DFT results

At the HSEsol level, spinel zinc thioaluminate shows a volume of 17.6 Å³/atom. In the lab, it shows a volume of 17.88 Å³/atom (diffraction).

At the DFT-r2SCAN level, Rh2Ir2Si3Sb (space group P21/c, monoclinic) shows a volume of 15.1 Å³/atom.

At the DFT-r2SCAN level, Ti2Ta3Hg2C4 (space group P-3m1, trigonal) shows a volume of 13.3 Å³/atom.

According to DFT-HSE06, GaAsO4 (space group Pnma) has a volume of 11.4 Å³/atom. Experiment gives GaAsO4 (P3121) a volume of 13.61 Å³/atom (173 K, diffraction).